{"formula": "Ni2Si", "sg": "Fm-3m", "case": "(111) surface, 9.1 Å film", "xc": "LDA", "electron work function [eV]": 4.62, "expt.": "Ni2Si (Pnma): work function = 4.9 eV"}
{"formula": "stephanite (Ag5SbS4)", "xc": "r²SCAN", "a-axis length [Å]": 7.791, "b [Å]": 12.39, "unit-cell parameter c [Å]": 8.802, "expt.": "a = 7.84, b = 12.47, c = 8.54 Å (diffraction, on the paper's own axes)"}
{"formula": "Zr4TiCrN6", "sg": "P3m1", "case": "C substitutional on N (C(N)) (site 3 of 6), 1-in-24 replacement", "xc": "HSE", "total spin magnetic moment of the cell [μ_B]": 9.757, "largest on-site spin moment [μ_B]": 2.353}
{"formula": "Nb4Pd7Pt5", "sg": "Cm", "xc": "r²SCAN", "ΔHf [eV atom⁻¹]": -0.60}
{"formula": "TaW4Mo", "sg": "P-3m1", "case": "(10-10) surface, 11.7 Å film", "xc": "r²SCAN", "calculated VBM–CBM gap [eV]": 0.00}
{"formula": "CaNiPd3Ga6", "sg": "P-6m2", "xc": "PET-OMat-S (machine-learned potential)", "ΘD (elastic) [K]": 234.0}
{"formula": "FrRuF6", "sg": "R-3m", "xc": "r²SCAN", "largest on-site spin moment [μ_B]": 1.839}
{"formula": "Ca4Al2N", "sg": "I41/amd", "case": "(110) slab, 8.5 Å thick", "xc": "PET-OMAD-S (machine-learned potential)", "surface energy per unit area [J m⁻²]": 0.86}
{"formula": "ordered LiIn0.5Ga0.5Te2", "sg": "I-4", "case": "neutral Ga-on-Li antisite (Ga(Li)) (site 2 of 2), 40-atom cell, chemical potentials of the pure elements", "xc": "HSE", "remark": "doubtful: it includes the strain energy of another functional's geometry", "defect formation enthalpy ΔHf [eV]": 2.58}
{"formula": "ScZrN2", "sg": "R-3m", "xc": "GGA-PBEsol", "ΔHf [eV atom⁻¹]": -2.04}
{"formula": "TaOI2", "sg": "C2/m", "case": "sheet, 1 layer", "xc": "r2SCAN+D3(BJ)", "ionization potential [eV]": 5.28}
{"formula": "Nb3V4Sn2", "sg": "P-3m1", "xc": "r²SCAN", "remark": "doubtful: a missing or small moment may come from starting with too little spin, or none", "DOS near EF (about ±0.4 eV) [states/eV per atom]": 0.973}
{"formula": "TaNb2", "sg": "I4/mmm", "xc": "MACE-MPA-0 (machine-learned potential)", "stiffness matrix element C11 [GPa]": 228.0, "stiffness matrix element C12 [GPa]": 136.4, "stiffness matrix element C13 [GPa]": 136.3, "stiffness matrix element C33 [GPa]": 236.7, "stiffness matrix element C44 [GPa]": -1.00}
{"formula": "LaRhIn2", "sg": "Cmcm", "case": "(001) slab, 15.8 Å thick", "xc": "HSE", "calculated VBM–CBM gap [eV]": 0.00}
{"formula": "MgY5Sc4", "sg": "P4/mmm", "case": "neutral missing Y atom (V(Y)) (site 3 of 3), 40 atoms/cell", "xc": "GGA-PBEsol", "DOS near EF (about ±0.4 eV) [states/eV per atom]": 1.582}
{"formula": "Nb2Co2GaSb", "sg": "I-42d", "xc": "GGA-PBEsol", "mean atomic volume [Å^3/atom]": 16.1}
{"formula": "ZrTi2NiSi4", "sg": "Pm", "case": "Hf substitutional on Zr (Hf(Zr)), 1-in-4 replacement", "xc": "r2SCAN+rVV10", "DOS near EF (about ±0.4 eV) [states/eV per atom]": 0.537}
{"formula": "BeZn4Te5", "sg": "R3m", "case": "Li substitutional on Zn (Li(Zn)) (site 3 of 4), 1-in-16 replacement", "xc": "HSE", "calculated largest eigenvalue gap in the neighborhood of the Fermi level [eV]": 2.478, "calculated energy gap between occupied and unoccupied states [eV]": 0.000}
{"formula": "ordered Cs0.5Rb0.5Br0.5I0.5", "sg": "P4/mmm", "case": "Te substitutional on I (Te(I)), x_Te = 12.5%", "xc": "GGA-PBEsol", "total spin magnetic moment of the cell [μ_B]": 0.997, "largest on-site spin moment [μ_B]": 0.412}
{"formula": "Y3CoAl3Sn2", "sg": "P-62m", "case": "(10-10) slab, 12.4 Å thick", "xc": "rMS-RPBEl", "DOS near EF (about ±0.2 eV) [states/eV per atom]": 0.542}
{"formula": "Cd3B2O6", "sg": "P-1", "xc": "DD-r2SCANH", "calculated largest eigenvalue gap in the neighborhood of the Fermi level [eV]": 4.780, "calculated energy gap between occupied and unoccupied states [eV]": 4.780}
{"formula": "CoAuCu4Sn6", "sg": "P-3m1", "xc": "HSE", "calculated VBM–CBM gap [eV]": 0.00}
{"formula": "Ni3N", "sg": "P6322", "xc": "r²SCAN", "a-axis length [Å]": 4.573, "unit-cell parameter c [Å]": 4.240, "expt.": "a = 4.622, c = 4.306 Å"}
{"formula": "MgCuP", "sg": "F-43m", "case": "(110) slab, 4.1 Å thick", "xc": "optB88-vdW", "electron affinity χ [eV]": 2.98}
{"formula": "In3Ga3SeTe5", "sg": "Cm", "case": "Al substitutional on Ga (Al(Ga)) (site 2 of 3), 1-in-9 replacement", "xc": "PET-OMAD-S+D3(BJ) (machine-learned potential)", "substitution energy E_sub [eV]": -0.09}
{"formula": "CoAl7", "sg": "P2/m", "case": "Ge substitutional on Al (Ge(Al)) (site 2 of 5), x_Ge = 3.57%", "xc": "revTPSS", "DOS near EF (about ±0.4 eV) [states/eV per atom]": 0.447}
{"formula": "MnPt3", "sg": "P63/mmc", "case": "(0001) surface, 6.7 Å film", "xc": "r²SCAN", "surface energy per unit area [J m⁻²]": 1.62}
{"formula": "PdNiSn", "sg": "P21/m", "xc": "HSE", "mean atomic volume [Å^3/atom]": 15.6}
{"formula": "Fe7Ga3", "sg": "C2/m", "case": "(110) slab, 10.5 Å thick", "xc": "r2SCAN+rVV10", "magnetic moment per atom [Bohr magnetons per atom]": 1.83}
{"formula": "Zr4CoAg", "sg": "P4/mmm", "case": "(110) slab, 6.8 Å thick", "xc": "HSE12s", "remark": "doubtful: it includes the strain energy of another functional's geometry", "surface energy per unit area [J m⁻²]": 1.88}
{"formula": "BaAg2GaGe", "case": "(100)-oriented slab, film thickness ~9 Å, plane indexed on the ordered lattice", "xc": "HSE", "calculated VBM–CBM gap [eV]": 0.00}
{"formula": "NaBa3Ta2O9", "sg": "P-3m1", "case": "neutral missing O atom (V(O)) (next to 1 Ta), 45 atoms/cell", "xc": "r²SCAN", "DOS near EF (about ±0.4 eV) [states/eV per atom]": 0.514}